First-principles data

| crystal | symmetry | functional | result | experiment |
|---|---|---|---|---|
| BaAu2Sn2 | I4/mmm, tetragonal | PBEsol | volume per atom 25.7 Å³ per atom | BaAu2Sn2 (P4/nmm): volume 25.76 Å³/atom (273 K, diffraction) |
| SrCu2 | Fd-3m, cubic | SevenNet-l3i5 (machine-learned potential) | lowest ω_opt(Γ) (< 0 if imaginary) 71.33 cm⁻¹ | - |